Simulation summary

compound & symmetry & case & theory & remark & result & experimental value \\
\hline
cotunnite-type CaF2 & - & - & DSH & - & calculated maximum bandgap in the neighbourhood of the Fermi energy 13.16 eV; calculated highest occupied to lowest unoccupied eigenvalue gap 13.16 eV & CaF2 (Fm-3m): band gap = 12.1 eV \\
TeAsI & C2/m & Sb_As center, 1 in 12 & GW (G₀W₀@PBEsol) & - & calculated maximum bandgap in the neighbourhood of the Fermi energy 0.917 eV; calculated highest occupied to lowest unoccupied eigenvalue gap 0.917 eV & - \\
BiSF & - & O_S center in a sheet, 8.33% O & HSEsol & - & calculated maximum bandgap in the neighbourhood of the Fermi energy 2.676 eV; calculated highest occupied to lowest unoccupied eigenvalue gap 2.676 eV & - \\
NbS3-I & P-1 & Ge_S center (site 4 of 6), 1 in 24 & GW (G₀W₀@r²SCAN) & - & calculated maximum bandgap in the neighbourhood of the Fermi energy 0.821 eV; calculated highest occupied to lowest unoccupied eigenvalue gap 0.821 eV & undoped NbS3 (P-1): band gap = 1.0 eV (photoconduction edge) \\
ordered Hg0.5Zn0.5Te & C222 & - & PBE0-1/3 & - & calculated maximum bandgap in the neighbourhood of the Fermi energy 1.986 eV; calculated highest occupied to lowest unoccupied eigenvalue gap 1.986 eV & - \\
GaAlBAs3 & Pm & Si_As center (site 6 of 6), 1 in 24 & WC & - & calculated maximum bandgap in the neighbourhood of the Fermi energy 0.514 eV; calculated highest occupied to lowest unoccupied eigenvalue gap 0.000 eV & - \\
Cu2ZnSiS4 & Pmn21 & Sc substituting for Zn, 1 in 4 & mBEEF & - & calculated maximum bandgap in the neighbourhood of the Fermi energy 1.510 eV; calculated highest occupied to lowest unoccupied eigenvalue gap 0.317 eV & undoped Cu2ZnSiS4 (orthorhombic, wurtzite-derived, Pmn21): band gap = 2.94 eV \\
SrSiO3 & Pm-3m & Mo_Si center, 1 in 8 & HSE & doubtful & calculated maximum bandgap in the neighbourhood of the Fermi energy 1.647 eV & - \\
Zr2Sn2S3Se5 & P3m1 & Sn_Se^× center (site 5 of 5), 36-atom cell & HSE & doubtful: the moment doesn't fit the electron count, so bands are partly filled on this k-mesh & calculated maximum bandgap in the neighbourhood of the Fermi energy 0.261 eV; calculated highest occupied to lowest unoccupied eigenvalue gap 0.000 eV; cell spin magnetic moment 2.5 μB; maximum site-projected spin moment 0.692 μB & - \\
Al7As5Sb2 & I-4m2 & Se_Sb center, 1 in 4 & GGA-PBEsol & - & calculated maximum bandgap in the neighbourhood of the Fermi energy 0.697 eV; calculated highest occupied to lowest unoccupied eigenvalue gap 0.000 eV & - \\
MnGaAlO4 & Cmcm & Al_Ga^× center, 28-atom cell & TM & not the ground state & calculated maximum bandgap in the neighbourhood of the Fermi energy 0.494 eV; calculated highest occupied to lowest unoccupied eigenvalue gap 0.494 eV & - \\
GaAl6P7 & R3 & - & HSE & - & calculated maximum bandgap in the neighbourhood of the Fermi energy 2.299 eV; calculated highest occupied to lowest unoccupied eigenvalue gap 2.299 eV & - \\
In6AlP5Sb2 & P1 & - & r²SCAN & - & calculated maximum bandgap in the neighbourhood of the Fermi energy 0.539 eV; calculated highest occupied to lowest unoccupied eigenvalue gap 0.539 eV & - \\
TiSn2PtSe8 & P3m1 & - & HSE & - & calculated maximum bandgap in the neighbourhood of the Fermi energy 0.400 eV; calculated highest occupied to lowest unoccupied eigenvalue gap 0.400 eV & - \\
ordered Cs0.5Rb0.5S & Imm2 & V_Rb^× center, 32-atom cell & HSE & - & calculated maximum bandgap in the neighbourhood of the Fermi energy 2.529 eV; cell spin magnetic moment 1 μB; maximum site-projected spin moment 0.084 μB & - \\
Ga5Al2P5As2 & Cm & - & HSE & - & calculated maximum bandgap in the neighbourhood of the Fermi energy 2.154 eV; calculated highest occupied to lowest unoccupied eigenvalue gap 2.154 eV & - \\
Lu4Zr3O12 & P-1 & V substituting for Zr (site 2 of 2), 1 in 6 & HSE & doubtful & calculated maximum bandgap in the neighbourhood of the Fermi energy 3.140 eV & - \\
layered antiperovskite Li7O2Br3 & I4/mmm & - & HSE & - & calculated maximum bandgap in the neighbourhood of the Fermi energy 5.952 eV; calculated highest occupied to lowest unoccupied eigenvalue gap 5.952 eV & - \\
NaLa2NbO6 & R3 & Pb_La center (site 2 of 2), 1 in 6 & LDA & - & calculated maximum bandgap in the neighbourhood of the Fermi energy 2.747 eV; calculated highest occupied to lowest unoccupied eigenvalue gap 0.000 eV & - \\
SiS2 & P21/c & Pb_Si center, 1 in 12 & HSE06+D3(BJ) & - & calculated maximum bandgap in the neighbourhood of the Fermi energy 2.726 eV; calculated highest occupied to lowest unoccupied eigenvalue gap 2.726 eV & - \\
α-Ge3N4 & - & Li_Ge center (site 1 of 2), 1 in 12 & HSE & - & calculated maximum bandgap in the neighbourhood of the Fermi energy 1.626 eV; calculated highest occupied to lowest unoccupied eigenvalue gap 1.025 eV; cell spin magnetic moment 3 μB; maximum site-projected spin moment 0.720 μB & - \\
PbMn2I6 & C2/m & neutral Pb-on-I antisite (next to 1 Mn and 2 Pb), 36-atom cell & r²SCAN+D3(BJ) & - & calculated maximum bandgap in the neighbourhood of the Fermi energy 0.751 eV; calculated highest occupied to lowest unoccupied eigenvalue gap 0.751 eV & - \\
Mg2SiO4 & Cmc21 & Ni_Si center, 1 in 6 & GGA-PBEsol & doubtful: the cell isn't fully relaxed & calculated maximum bandgap in the neighbourhood of the Fermi energy 3.088 eV; calculated highest occupied to lowest unoccupied eigenvalue gap 0.781 eV & undoped Mg2SiO4 (forsterite, Pnma): band gap = 8.4 eV (single crystal) \\
ZnTeMoO6 & P21212 & W substituting for Mo, 1 in 4 & r²SCAN+D3(BJ) & - & calculated maximum bandgap in the neighbourhood of the Fermi energy 3.297 eV; calculated highest occupied to lowest unoccupied eigenvalue gap 3.297 eV & - \\